DFT results

| Crystal | Symmetry | System | observed | Theory | Remark | Result |
|---|---|---|---|---|---|---|
| PtSnHf2S8 | P3m1 | - | - | DFT-r2SCAN | - | CBM effective mass 0.56 m0 |
| ZnNiPtSc | I-4m2 | - | - | DFT-HSE06 | without LO-TO splitting | top zone-centre optical mode 281 cm-1 |
| Li2CaBaP2 | P-3m1 | - | - | DFT-r2SCAN | - | CBM effective mass 0.49 m0 |
| Zn2SrCs2SeS3 | Cm | - | - | DFT-PBEsol | - | direction-averaged optical dielectric constant 4.790; directionally averaged long-wavelength refractive index 2.189 |
| PdIrGe | P63mc | - | - | DFT-r2SCAN | - | out-of-plane (c-axis) ρλ product 21.10 10⁻¹⁶ Ω m² |
| Tl4Pt2S2TeSe | Cm | - | - | DFT-PBEsol | - | V/N 25.4 Å3/atom |
| HfSe5 | Cmcm | - | - | rVV10 | - | K0 30 GPa |
| Au2RbPTe4 | I222 | - | - | r2SCAN-L | - | direction-averaged hole mass mh (harmonic mean) 0.728 m0 |
| CuAg | Pmma | - | - | EAM (force field) | - | V/N 14.9 Å3/atom |
| ScZrRuZn | F-43m | - | - | mBEEF | doubtful | average vF 3.660 10⁵ m/s |
| In2NiPd | Fm-3m | - | - | PET-OMat-S (machine-learned potential) | - | lowest q = 0 optical phonon frequency ν_opt (minus sign if imaginary) 91.97 cm-1 |
| InAg8Au2Sb | C2/m | - | - | DFT-r2SCAN | - | V/N 18.3 Å3/atom |
| Al2CaO4 | P21/m | - | Al2CaO4 (P21/c): volume 12.76 Å³/atom (diffraction) | DFT-r2SCAN | - | V/N 10.3 Å3/atom |
| Pt3AlMo4 | Amm2 | - | - | DFT-PBEsol | - | formation energy per atom -0.31 eV atom⁻¹ |
| IrCdRbBr5Cl | P1 | - | - | HISS | doubtful | direction-averaged hole mass mh (harmonic mean) 2.477 m0 |
| RbCl2F | P4/mmm | +1% [100] uniaxial strain, lateral dimensions fixed | - | DFT-r2SCAN | - | lowest q = 0 optical phonon frequency ν_opt (minus sign if imaginary) 57.65 cm-1 |
| AlGaB2As4 | Amm2 | - | - | DFT-HSE06 | - | calculated Eg^dir 1.316 eV |
| VAlO4 | Cmcm | - | - | DFT-r2SCAN | without LO-TO splitting | top zone-centre optical mode 990 cm-1 |
| SrPb3O4 | Cmmm | - | - | MACE-MPA-0 (machine-learned potential) | - | modulus of rigidity (Hill average) 37.31 GPa; E_VRH 98.21 GPa; highest zone-center phonon frequency of the computed cell 373.2 cm-1; polycrystalline Poisson's ratio ν (Hill average) 0.316; polycrystalline longitudinal sound velocity 3.971 km s⁻¹; S-wave velocity of the polycrystalline material 2.060 km s⁻¹ |
| Cu2NaKSe2 | P-3m1 | - | - | PET-OMAD-S+D3(BJ) (machine-learned potential) | - | V/N 19.9 Å3/atom |
| CdCa4As | P4/mmm | - | - | DFT-HSE06 | doubtful: it includes the strain energy of another functional's geometry | formation energy per atom -0.56 eV atom⁻¹ |
| InZnLa4 | P4/mmm | - | - | DFT-HSE06 | - | average DOS within approximately ±0.2 eV of the Fermi level 1.092 states/eV per atom |
| AlGaP2 | P-4m2 | pressure: 6 GPa | - | DFT-r2SCAN | without LO-TO splitting | top zone-centre optical mode 476 cm-1 |
| IrTi | Cmmm | (001) plane strained biaxially by +0.75% | unstrained IrTi (P4/mmm): volume 14.74 Å³/atom (diffraction) | vdW-DF-C09 | - | V/N 14.8 Å3/atom |
| Y2ZnIn | Fm-3m | - | - | DFT-HSE06 | - | calculated Eg 0.00 eV |
| MgPt2In | P4/mmm | on the lattice of MgNi2In | - | DFT-PBEsol | - | basal-plane ρλ 8.133 10⁻¹⁶ Ω m²; out-of-plane (c-axis) ρλ product 8.228 10⁻¹⁶ Ω m² |
| Co5Li | P4/mmm | - | - | DFT-r2SCAN | - | formation energy per atom 0.08 eV atom⁻¹ |
| rhombohedral Sb | - | +2.25% [1-100]/[0001] shear strain | - | DFT-r2SCAN | - | average nearest-neighbour interatomic distance 2.915 angstrom; minimum distance from Sb to its nearest neighbors 2.915 angstrom; longest Sb bond length in the first coordination shell 2.925 angstrom |
| HfGeSe4 | I41/a | under uniaxial strain of +2.4% in the [100] direction | - | DFT-PBEsol | - | lowest q = 0 optical phonon frequency ν_opt (minus sign if imaginary) 48.88 cm-1 |
| PtZrHfTe6 | Cm | - | - | BLYP | doubtful: the gap is so narrow that the bands may be crossed or inverted | calculated Eg 0.10 eV |
| AlAg2BSe4 | I-4 | - | - | DFT-PBEsol | - | single-crystal elastic constant C44 14.90 GPa; polycrystalline Poisson's ratio ν (Hill average) 0.386; polycrystalline longitudinal sound velocity 4.148 km s⁻¹; S-wave velocity of the polycrystalline material 1.785 km s⁻¹; θD^el 216.7 K |
| bcc Cr | - | - | bulk modulus 152.3 GPa (bcc, 298 K, derived from single-crystal elastic constants) | DFT-PBEsol | - | K0 285 GPa |